First-principles data

HSE06 hybrid DFT gives CuO (space group P4<sub>2</sub>/mmc) (under biaxial strain of +3% in the (100) plane) (remark: without LO-TO splitting) a highest optical phonon frequency at Γ of 505 1/cm. In experiments on unstrained CuO (monoclinic tenorite, C2/c), the highest zone-centre phonon is 633.5 cm⁻¹ (powder, in situ Raman). DFT (PBEsol) gives CdTe (pressure: 4 GPa) (remark: without LO-TO splitting) a highest optical phonon frequency at Γ of 163 1/cm. Experiment gives CdTe (F-43m) at ambient pressure a highest zone-centre phonon of 141 cm⁻¹ (Raman scattering). EAM (force field) gives gamma′-TaCo<sub>3</sub> (under biaxial strain of +0.8% in the (111) plane) (remark: without LO-TO splitting) a highest optical phonon frequency at Γ of 281 1/cm. optB86b-vdW gives ZrNbAl<sub>4</sub> (space group F-43m) (remark: without LO-TO splitting) a highest optical phonon frequency at Γ of 515 1/cm. DFT (PBEsol) predicts that Au<sub>2</sub>AgZn (space group P4/mmm) (pressure: 4 GPa) (remark: without LO-TO splitting) has a highest optical phonon frequency at Γ of 191 1/cm. DFT (PBEsol) gives YCoAl2 (space group Cmcm) (on the lattice of YCoIn2) (remark: without LO-TO splitting) a highest optical phonon frequency at Γ of 263 1/cm. HISS predicts that CdS (space group P3<sub>1</sub>21) (remark: doubtful: this method may have relaxed the cell to another structure than the given one; without LO-TO splitting) has a highest optical phonon frequency at Γ of 311 1/cm. Experimentally, CdS (F-43m) has a highest zone-centre phonon of 246 cm⁻¹ (film, 4.1 nm, 100 K, in situ resonant Raman). DFT-LDA predicts that SbTeCl (space group C2/m) (remark: without LO-TO splitting) has a highest optical phonon frequency at Γ of 190 1/cm.